{"formula": "HfVO4", "sg": "Pc, monoclinic", "case": "-1.5% (010) biaxial strain", "xc": "PBEsol", "computed band gap [eV]": 0.0}
{"formula": "Li2TaNbSe6", "sg": "P4/m", "xc": "SevenNet-l3i5 (machine-learned potential)", "volume [Å³/atom]": 24}
{"formula": "Hf3VS8", "sg": "P2/m, monoclinic", "case": "+1% strain applied along the [010] axis", "xc": "PBE+D3(BJ)", "total magnetic moment per atom [μB per atom]": 0.1}
{"formula": "CsCl-type ScAl", "xc": "PBE", "density of states within about 0.2 eV of the Fermi energy [states/eV per atom]": 0.414, "mean magnitude of the group velocity on the Fermi surface [10⁵ m/s]": 4.626, "G_Hill [GPa]": 41.20, "polycrystalline Young's modulus (Hill) [GPa]": 104.6, "elastic modulus C11 [GPa]": 90.81, "elastic modulus C12 [GPa]": 68.26}
{"formula": "Li2GeO3", "sg": "Cmc2_1, orthorhombic", "case": "under biaxial strain of -2.4% in the (001) plane, other dimensions fixed", "xc": "PBE+D3", "computed lowest direct band-gap energy E_dir [eV]": 3.958, "expt.": "unstrained Li2GeO3 (Cmc21): optical gap = 6.0 eV"}
{"formula": "InGaSb2", "sg": "P3m1, trigonal", "xc": "PW91", "E_f [eV per atom]": -0.1}
{"formula": "Ag4AlVO6", "sg": "F222, orthorhombic", "xc": "PBE", "mass per unit volume [g/cm³]": 6.729, "avg. NN distance rNN [Å]": 1.988, "lattice parameter along the a axis [Å]": 7.872, "cell parameter along the b axis [Å]": 8.223, "unit cell dimension c [Å]": 18.46, "avg. NN distance at the Ag site (6 neighbors) [Å]": 2.617}
{"formula": "Cs6OCl4", "sg": "R-3c", "case": "on the lattice of Cs6OBr4", "xc": "LAK", "remark": "doubtful", "directionally averaged hole effective mass (harmonic mean) [m0]": 6.147}
{"formula": "Zn2Ga3AlO8", "sg": "R-3m, rhombohedral", "case": "under biaxial strain of +1.5% in the (0001) plane, other dimensions fixed", "xc": "RPBE", "computed lowest direct band-gap energy E_dir [eV]": 2.786}
{"formula": "AlN", "sg": "Fm-3m", "xc": "HSE06@PBE", "computed band gap [eV]": 6.0, "expt.": "AlN (wurtzite, P63mc): band gap = 6.2 eV (298 K)"}
{"formula": "ZrGeSi", "sg": "C2/c, monoclinic", "case": "-3.6% strain along the [001] axis, no transverse cell relaxation", "xc": "PBE", "density of states within about 0.2 eV of the Fermi energy [states/eV per atom]": 0.307}
{"formula": "Cd2ZnTe3", "sg": "P3m1, trigonal", "xc": "PBE", "lattice parameter along the a axis [Å]": 4.572, "unit cell dimension c [Å]": 11.26, "mass per unit volume [g/cm³]": 5.484, "avg. NN distance rNN [Å]": 2.770, "minimum first-shell distance around Cd [Å]": 2.835, "longest Cd–X distance (X = first-shell neighbor) [Å]": 2.859}
{"formula": "Ta2MoHg", "sg": "Fm-3m", "xc": "r2SCAN", "volume [Å³/atom]": 18}
{"formula": "LaCaBi", "sg": "I4/mmm, tetragonal", "case": "in the SrCaBi lattice", "xc": "PBEsol", "avg. NN distance rNN [Å]": 3.290, "avg. NN distance at the La site (8 neighbors) [Å]": 3.460}
{"formula": "Ti5HfCN5", "sg": "Cm, monoclinic", "case": "-0.5% strain applied along the [100] axis", "xc": "GFN1-xTB (tight binding)", "volume [Å³/atom]": 9}
{"formula": "Bi2Sb2S3Se3", "sg": "R3m", "case": "+1% uniaxial strain along [1-100]", "xc": "revPBE+D3", "remark": "doubtful: the gap is so narrow that the bands may be inverted", "directionally averaged hole effective mass (harmonic mean) [m0]": 0.233}
{"formula": "SnSiO4", "sg": "P-42_1m, tetragonal", "xc": "r2SCAN", "mass per unit volume [g/cm³]": 5.926, "avg. NN distance rNN [Å]": 1.831, "lattice parameter along the a axis [Å]": 4.466, "unit cell dimension c [Å]": 5.924, "avg. NN distance at the Si site (6 neighbors) [Å]": 1.821}
{"formula": "Cd2SSe", "sg": "Pmmn, orthorhombic", "case": "pressure: 1.5 GPa", "xc": "optB88-vdW", "volume [Å³/atom]": 22}
{"formula": "Ga4Te3Se", "sg": "P3m1, trigonal", "case": "+3% strain applied along the [0001] axis", "xc": "r2SCAN+D3(BJ)", "lattice parameter along the a axis [Å]": 3.989, "unit cell dimension c [Å]": 17.23, "mass per unit volume [g/cm³]": 5.178, "avg. NN distance rNN [Å]": 2.525, "minimum first-shell distance around Se [Å]": 2.535, "longest Se–X distance (X = first-shell neighbor) [Å]": 2.535}
{"formula": "NaBiS2", "sg": "P4/mmm", "case": "at 2 GPa", "xc": "PW91", "volume [Å³/atom]": 23}
{"formula": "W2Cr5N7", "sg": "P-6m2, hexagonal", "xc": "PBEsol", "density of states within about 0.4 eV of the Fermi energy [states/eV per atom]": 0.733}
{"formula": "RuCoNi2Si8", "sg": "P2/m, monoclinic", "case": "pressure: 2.5 GPa", "xc": "PET-OMat-S (machine-learned potential)", "volume [Å³/atom]": 13}
{"formula": "KTlCr2F6", "sg": "Fm-3m, cubic", "case": "+1% (001) biaxial strain", "xc": "PBEsol", "total magnetic moment per atom [μB per atom]": 0.8}
{"formula": "Hf3Nb2WN6", "sg": "Cmmm, orthorhombic", "case": "pressure: 5 GPa", "xc": "PBEsol", "density of states within about 0.4 eV of the Fermi energy [states/eV per atom]": 0.424}